First-principles data

LDA predicts that TaTe4Ti (space group P-3m1, #164) has a density of states N(E) averaged over approximately E_F ± 0.2 eV of 0.589 states/eV per atom.
PET-MAD-S 1.6 (machine-learned potential) gives HfTa2N3 (space group P-3m1) a Voigt–Reuss–Hill shear modulus of 99.71 GPa, a modulus of elasticity (Hill average) of 264.5 GPa, a single-crystal elastic constant C11 of 380.1 GPa, a single-crystal elastic constant C12 of 164.8 GPa, a single-crystal elastic constant C13 of 209.3 GPa and a single-crystal elastic constant C33 of 357.7 GPa.
PBE predicts that SnPbSi6 (space group P-42m) has a cell volume per atom of 24 Å^3/atom.
PBE predicts that HfNbO4 (space group P-4m2, #115) (uniaxial strain ∥ [100]: +1.5%) has a density of states N(E) averaged over approximately E_F ± 0.2 eV of 0.659 states/eV per atom.
PBEsol gives ordered LiTa0.5Nb0.5O3 (space group C2, #5) (uniaxial strain ∥ [001]: +1%) (remark: doubtful) a hole effective mass (harmonic mean over directions) of 1.476 mₑ.
LDA predicts that InN (space group P63/mmc, #194) has an energy difference ΔE with respect to the wurtzite phase of 338.2 meV per atom.
PBEsol gives ordered Nb0.25Ta0.75Si (space group Pmmm, #47) (at 5 gigapascals) a density of states N(E) averaged over approximately E_F ± 0.2 eV of 0.402 states/eV per atom.
PBE predicts that N2Zn (space group I4/mmm, #139) has a density of states N(E) averaged over approximately E_F ± 0.2 eV of 0.530 states/eV per atom and a Fermi-surface average of v_F of 5.737 10⁵ m/s.
PBEsol predicts that O4SiTi (space group C2, #5) (remark: doubtful) has an electron effective mass m* of 6.02 mₑ.
WC gives Pb2HfTiO6 (space group R3m) a cell volume per atom of 13 Å^3/atom.
LDA gives Hf2N3Nb (space group Cmcm, #63) (remark: doubtful: it includes the strain energy of another functional's geometry) a formation energy per atom of -2.2 eV atom⁻¹.
PBE predicts that Bi3AsO7 (space group P-1) (-0.5% biaxial strain in the (001) plane) has a unit cell dimension a of 6.416 Å, a unit-cell edge length b of 7.106 Å, a unit-cell edge length c of 7.590 Å, a mass per unit volume of 8.381 g/cm³, an average distance from each atom to its closest neighbor of 2.007 Å and a shortest As–X distance (X in the first shell) of 1.835 Å.
PBEsol gives Ag3Li (space group I4/mmm, #139) a unit cell dimension a of 3.993 Å, a unit-cell edge length c of 8.050 Å, a mass per unit volume of 8.554 g/cm³, an average distance from each atom to its closest neighbor of 2.823 Å, a shortest Ag–X distance (X in the first shell) of 2.823 Å and a maximum first-shell bond length around silver of 2.835 Å.
In the lab, unstrained Ag2O (Pn-3m) shows a volume of 17.50 Å³/atom (diffraction). r2SCAN predicts that hexagonal Ag2O (uniaxial strain ∥ [11-20]: +2%) has a cell volume per atom of 14 Å^3/atom.
PBE predicts that LiO2Sb (space group Pmma, #51) (+3% (001) biaxial strain) (remark: doubtful) has a ΔE vs. the undeformed cell of 13.03 meV per atom.
GFN1-xTB (tight binding) predicts that ordered AlP0.5As0.5 (space group R3m, #160) (remark: without LO-TO splitting) has a highest phonon wavenumber at q = 0 (without LO–TO splitting) of 419 1/cm.